Calculated properties

1. ScPd2ZnGa2 (P-3m1, #164): PET-OMat-S (machine-learned potential) (remark: without LO-TO splitting) highest optical phonon frequency at Γ 232 cm^-1
2. Ge8SiC (Imm2, #44): WC density of states within about 0.2 eV of the Fermi energy 0.089 states/eV per atom
3. NbPdGe (P63mc), on the lattice of HfPdGe: LDA density of states within about 0.2 eV of the Fermi energy 1.047 states/eV per atom
4. PbAl2S4 (I422, #97): PBEsol directionally averaged hole effective mass (harmonic mean) 1.035 mₑ, Voigt–Reuss–Hill shear modulus 24.65 GPa, Young's modulus (Voigt–Reuss–Hill average) 62.37 GPa, stiffness matrix element C11 64.18 GPa, stiffness matrix element C12 30.07 GPa
5. MgTa2Se6 (Imm2): MACE-MPA-0 (machine-learned potential) bulk modulus 46 GPa
6. MgPbAsP (I212121): PBEsol enthalpy of formation -0.1 eV atom⁻¹
7. tetragonal AgInSe2: MS2 (remark: doubtful: it includes the strain energy of another functional's geometry) enthalpy of formation -0.4 eV atom⁻¹; vs expt.: formation enthalpy -241.8 kJ/mol
8. PbSi3CGe3 (Amm2, #38), +1.5% isotropic strain within the (010) plane: r2SCAN (remark: without LO-TO splitting) highest optical phonon frequency at Γ 602 cm^-1
9. MgZnO2 (P3m1, #156), under uniaxial strain of +3% in the [0001] direction: rigid-ion Morse (force field) atomic volume 12 Å^3/atom
10. FeNiP (P-62m, #189): optB88-vdW total magnetic moment per atom 0.4 μ_B/atom
11. TiSiC2 (R3m): r2SCAN+D3(BJ) wavenumber of the lowest-lying optical phonon at the Brillouin zone centre (negative if imaginary) 74.84 cm^-1, average ε∞ 12.07, n∞ (orientational average) 3.474
12. Ca3ZnO4 (Cmmm): optB88-vdW atomic volume 13 Å^3/atom
13. ZnAg3Zr4Bi4 (I4mm, #107): PET-OMat-S (machine-learned potential) atomic volume 24 Å^3/atom
14. In2AlBSb4 (Amm2, #38): PET-OMat-S (machine-learned potential) enthalpy of formation 0.2 eV atom⁻¹
15. BeCdSeTe (Pmm2, #25), +1.5% isotropic strain within the (100) plane: r2SCAN+D3(BJ) atomic volume 25 Å^3/atom
16. PdCu4 (I4/m): HSE06 atomic volume 13 Å^3/atom; vs expt.: PdCu4 (P42/m): volume 12.44 Å³/atom (diffraction)
17. TaRu5 (P-62m, #189): OFR2 density of states within about 0.2 eV of the Fermi energy 1.038 states/eV per atom
18. B3Al2As4Sb (R3m, #160): AM05 (remark: doubtful: it includes the strain energy of another functional's geometry) enthalpy of formation 0.1 eV atom⁻¹
19. BaS2 (Immm, #71), +3.6% isotropic strain within the (010) plane: WC E_strain 17.54 meV atom⁻¹, avg. in-plane stress (+ = tension) 2.463 GPa
20. CsCuClI (Cmcm, #63): PBEsol enthalpy of formation -1.1 eV atom⁻¹
21. LiRuBr6 (R-3, #148): r2SCAN (remark: not the ground state; without LO-TO splitting) highest optical phonon frequency at Γ 232 cm^-1
22. Ti4S5Te3 (P3m1, #156), under uniaxial strain of -1.2% in the [11-20] direction: HSE06+D3(BJ) atomic volume 21 Å^3/atom
23. V2Sn (I4/mmm, #139), +2% equibiaxial strain in (100), other strain components zero: GAM density of states within about 0.2 eV of the Fermi energy 0.731 states/eV per atom, Fermi velocity averaged over the Fermi surface 3.209 10⁵ m/s, E_strain 11.83 meV atom⁻¹, avg. in-plane stress (+ = tension) 6.461 GPa
24. CdInAsS (R3m, #160): LDA bulk modulus 64 GPa